(001)-oriented beta-TaNO surface [No. 14], 10.3 Å thick layer
functional: GGA-PBE
computed E_g (direct): 1.864 eV
expt.: bulk TaNO (P21/c): smallest direct gap = 2.67 eV (powder, optical)

GaAl4P4As [R3m], (11-20) surface, 3.9 Å film
functional: LDA
computed E_g (direct): 2.173 eV

(110)-oriented Pb2SSe surface [No. 123], 9.2 Å thick layer
functional: GGA-PBE
computed E_g (direct): 0.762 eV
expt.: bulk PbS0.5Se0.5 (alloy, Fm-3m): band gap = 0.33 eV (300 K)

(0001)-oriented corundum-type indium oxide surface, 9.7 Å thick layer
functional: GGA-PBE
computed E_g (direct): 1.484 eV
expt.: bulk In2O3 (bixbyite, Ia-3): band gap = 2.9 eV (direct)

(10-10)-oriented alpha-lithium nitride surface, 15.6 Å thick layer
functional: HSE06@PBE
computed E_g (direct): 2.100 eV

YSc4N5 [No. 12]
functional: GGA-PBE
remark: doubtful: the gap is so narrow that the bands may be crossed or inverted
computed E_g (direct): 0.796 eV

TaVO5 [No. 11], nanosheet, thickness 1 layer
functional: HSE
computed E_g (direct): 3.738 eV

γ-GaSe [R3m], sheet, 3 layers
functional: HSE06+D4
computed E_g (direct): 2.093 eV
expt.: GaSe (R3m): band gap = 2.3 eV (film, doped, 3 layers, 77 K, Scanning tunnelling spectroscopy)

strontium cerate (SrCeO3) [No. 156], (11-20) surface plane, 5.8 Å thick layer
functional: HSE
computed E_g (direct): 3.626 eV

ScAl3O6 [P-3m1], (10-10) surface, 8.2 Å film
functional: HSE
computed E_g (direct): 4.687 eV

mercury telluride (HgTe) [No. 154]
functional: r²SCAN
computed E_g (direct): 1.075 eV
expt.: HgTe (F-43m): band gap = 0.0 eV (300 K)

InGaS2 [R3m], sheet, 2 layers
functional: HSE06@PBE
computed E_g (direct): 2.309 eV

GeSi5 [No. 119]
functional: BLYP
computed E_g (direct): 0.812 eV

(11-20)-oriented CaCd2As2 surface [No. 164], 4.5 Å thick layer
functional: HSE06@PBE
computed E_g (direct): 1.581 eV

BiSb3Se2Te4 [No. 8], nanosheet, 3-layer
functional: HSE
computed E_g (direct): 0.500 eV

gallium(III) sulfide (Ga2S3) [No. 44], (100) surface plane, 9.1 Å thick layer
functional: HSE
computed E_g (direct): 3.078 eV
expt.: bulk Ga2S3 (monoclinic, Cc): band gap = 3.05 eV (single crystal, 300 K, thermoreflectance)